How well do first-principles methods describe VSn2 (Fddd)?

Volume: calculated: PET-OMat-S (machine-learned potential) 20.49 Å³/atom; r²SCAN 20.15 Å³/atom; HSEsol 19.26 Å³/atom; HSE 19.81 Å³/atom; MACE-MPA-0 (machine-learned potential) 20.42 Å³/atom; PET-OMAD-S (machine-learned potential) 19.6 Å³/atom; SevenNet-l3i5 (machine-learned potential) 20.55 Å³/atom; GGA-PBE 20.52 Å³/atom; GGA-PBEsol 19.64 Å³/atom; BEEF-vdW 20.72 Å³/atom | expt.: 20.24 Å³/atom (diffraction)